Task: estimate the r²SCAN+rVV10+SOC result for PtTeBr₂ [P2₁/m].
Answer: formation energy from the elements -0.5 eV per atom

Q: What does BEEF-vdW give for L12 TiIr3 [Pm-3m]?
A: The cell volume per atom is 15 Å3/atom.
When it is measured, the volume is 14.36 Å³/atom (diffraction).